With DFT (LDA), we obtain for Co₅Nb [Cmmm, No. 65] (remark: doubtful: it includes the strain energy of another functional's geometry) an energy of formation of -0.05 eV/atom.
Calculations on InAgSe₂O₈ [C2/m, No. 12] with DFT-PBEsol (remark: without LO-TO splitting) yield a top optical phonon of 897 cm-1.
With HSEsol, we obtain for Ni₂ZrSi₂ [I4/mmm, No. 139] a density of states within about 0.2 eV of the Fermi level of 0.355 states/eV per atom.
Calculations on Al₂CoTi [P4/mmm, No. 123] with DFT (LDA) yield a volume of 13.2 Å³/atom.
With MACE-MPA-0 (machine-learned potential), we obtain for Ti₄O [Pm3̄m, No. 221] a shear modulus (Hill average) of 51.71 GPa, a Young's modulus (Hill average) of 138.3 GPa, an elastic constant C11 of 179.5 GPa, an elastic constant C12 of 122.4 GPa, an elastic constant C44 of 76.94 GPa and a Poisson's ratio (Hill average) of 0.337.
With SevenNet-l3i5 (machine-learned potential), we obtain for AlFe₂Zr₂ [Immm, No. 71] a volume of 16.3 Å³/atom.
Calculations on monoclinic wolframite NbScO₄ with DFT-HSE06 yield a calculated smallest direct gap of 5.168 eV. In the lab, it shows a band gap of 4.8 eV (monoclinic wolframite-type, powder, UV-vis diffuse reflectance).
With DFT-r2SCAN, we obtain for Hg₄MgSe₅ [R3m, No. 160] (remark: without LO-TO splitting) a top optical phonon of 285 cm-1.
Calculations on PbGeO₄ [P2₁/c, No. 14] with BEEF-vdW yield a shear modulus (Hill average) of 67.55 GPa, a Young's modulus (Hill average) of 176.5 GPa, a highest zone-centre vibration of the computed cell of 647.5 cm⁻¹, a Poisson's ratio (Hill average) of 0.306, a longitudinal speed of sound in a polycrystal of 5.351 km/s and a transverse speed of sound in a polycrystal of 2.827 km/s.
With SevenNet-0 (machine-learned potential), we obtain for Ga₃InNAs₃ [Pm, No. 6] (biaxial ε∥ = +3%, (010) plane) an energy relative to the unstrained cell of 9.619 meV/atom and a mean in-plane stress, positive in tension of 2.256 GPa.
With DFT-PBEsol, we obtain for Au₂CaGe₂ [I4/mmm, No. 139] a resistivity times mean free path, ρλ (along c) of 10.22 10⁻¹⁶ Ω m².
With DFT-PBEsol, we obtain for KRbH₂Cl₄ [I422, No. 97] (remark: without LO-TO splitting) a top optical phonon of 1016 cm-1.